DFT results

PET-OMAD-S (machine-learned potential) predicts that BaMgAl in #139 (uniaxially strained by +2% along [110], zero transverse strain) (remark: without LO-TO splitting) has a highest optical phonon frequency at Γ of 284 cm⁻¹.
HSE06 predicts that tetragonal SiS2 in I-42d (+0.75% uniaxial strain along [110]) has a calculated minimum vertical band gap of 4.371 eV.
MACE-MPA-0 (machine-learned potential) predicts that ZrGeO4 in Cmmm (at 2 GPa) has a volume per atom of 11.4 Å^3/atom. In the lab, ZrGeO4 (I41/a) at ambient pressure shows a volume of 10.41 Å³/atom (diffraction).
PBEsol gives LuInGa$_2$N$_4$ in #82 a Debye temperature derived from elastic moduli of 390.4 K.
PBEsol gives CoSnCl$_2$F$_4$ in #2 (remark: doubtful) a lattice parameter a of 5.389 Å, a b of 5.762 Å and a cell parameter along the c axis of 5.951 Å.
HSE06 predicts that Sc$_2$YAl$_2$N$_5$ in #160 ((0001)-plane biaxial strain: +1.5%) has a frequency of the lowest Γ-point optical mode (negative values denote imaginary frequencies) of 113.0 cm⁻¹.
SG4 predicts that La3O4I in P4/mmm (on the lattice of La3O4At) has a frequency of the lowest Γ-point optical mode (negative values denote imaginary frequencies) of 35.73 cm⁻¹, a ⟨ε$_∞$⟩ of 4.793, a n$_{avg}$ (long-wavelength limit, mean over directions) of 2.189 and a birefringence n$_∥$ − n$_⊥$ relative to the optic axis of -0.163.
rSCAN predicts that rutile ruthenium dioxide has an average DOS within approximately ±0.2 eV of the Fermi level of 0.523 states/eV per atom.
vdW-DF2 gives chalcopyrite-type zinc silicon phosphide a volume per atom of 20.5 Å^3/atom.
rVV10 gives antimonselite (antimony selenide) ((100)-plane biaxial strain: -1%) a frequency of the lowest Γ-point optical mode (negative values denote imaginary frequencies) of 11.77 cm⁻¹.
PBEsol gives HfZr2O6 in Cm an incompressibility of 143 GPa.
HSE06 predicts that Be$_2$Sn$_2$P$_3$Bi in #5 has an E$_{form}$ of -0.13 eV per atom.